rutile GeO2 (space group P42/mnm), -1% uniaxial strain along [001]
functional: Hartree-Fock
calculated smallest direct gap: 13.68 eV
measured: unstrained GeO2 (rutile, P42/mnm): band gap = 4.68 eV

MgSc<sub>2</sub>In (space group P4/mmm, no. 123)
functional: GGA-PBEsol
resistivity times mean free path, ρλ (mean over directions): 15.99 10⁻¹⁶ Ω m²
resistivity times mean free path, ρλ (in the basal plane): 14.31 10⁻¹⁶ Ω m²
resistivity times mean free path, ρλ (along c): 20.90 10⁻¹⁶ Ω m²
Poisson's ratio (Hill average): 0.248
longitudinal speed of sound in a polycrystal: 5.135 km/s
transverse speed of sound in a polycrystal: 2.973 km/s

cubic Ca<sub>2</sub>Si
functional: r²SCAN
highest zone-centre vibration of the computed cell: 247.5 cm⁻¹

BaCu<sub>2</sub>AlS<sub>4</sub> (space group I-42m, no. 121)
functional: GGA-PBEsol
remark: doubtful
resistivity from phonons at 300 K (in the basal plane): 107.1 μΩ cm
resistivity from phonons at 300 K (along c): 244.0 μΩ cm
electron-phonon coupling constant λ: 0.673
electrons' mean free path at 300 K: 2.789 nm

β-GaSe (space group P63/mmc), +2% biaxial strain in the (10-10) plane
functional: HSE06+D3
remark: without LO-TO splitting
highest zone-center phonon frequency: 309 cm⁻¹
measured: unstrained GaSe (hexagonal layered (beta), P63/mmc): highest zone-centre phonon = 306.4 cm⁻¹ (single crystal, Raman scattering)

Rb2AgTlI4 (space group P2/m), on the lattice of Rb2KTlI4
functional: DSH+SOC
calculated smallest direct gap: 4.799 eV

ordered Cd<sub>0.2</sub>Zn<sub>0.8</sub>Se<sub>0.8</sub>Te<sub>0.2</sub> (space group Imm2, no. 44), under 1.5 GPa pressure
functional: mBEEF
calculated band gap: 1.30 eV

Sc<sub>3</sub>BiSbTe (space group C2/c, no. 15)
functional: BEEF-vdW
formation energy: -0.88 eV per atom

Co3Si (space group P63/mmc), -2.4% uniaxial strain along [0001]
functional: PET-MAD-S 1.6 (machine-learned potential)
lowest optical phonon at the zone centre (negative if imaginary): 65.17 cm⁻¹

ordered Ge<sub>0.2</sub>Si<sub>0.8</sub>C (space group Cm, no. 8)
functional: LDA
density of states within about 0.2 eV of the Fermi level: 0.122 states/eV per atom

ZrS<sub>3</sub> (space group P2<sub>1</sub>/m, no. 11)
functional: rev-vdW-DF2
volume: 20.8 Å³ per atom

AgPbSeF (space group P4/nmm, no. 129), (001) biaxial strain, ε = -0.5%
functional: GGA-PBEsol
energy relative to the unstrained cell: 0.255 meV/atom
mean in-plane stress, positive in tension: -0.421 GPa

SrMgGa4 (space group P6/mmm)
functional: PBEsol+D3
volume: 20.6 Å³ per atom

HfTaF<sub>6</sub> (space group Fm-3m, no. 225), fixed HfVF<sub>6</sub> cell
functional: SCAN+rVV10
remark: doubtful: a missing or small moment may come from starting with too little spin, or none
density of states within about 0.2 eV of the Fermi level: 0.946 states/eV per atom

CoPt<sub>7</sub> (space group I4/mmm, no. 139)
functional: GGA-PBEsol
elastic constant C13: 225.9 GPa
elastic constant C33: 372.6 GPa
elastic constant C44: 107.7 GPa
largest spin moment on one atom: 2.060 μB
Poisson's ratio (Hill average): 0.349
longitudinal speed of sound in a polycrystal: 4.446 km/s

Sc<sub>3</sub>Si (space group P6<sub>3</sub>/mmc, no. 194)
functional: HSE
formation energy: -0.39 eV per atom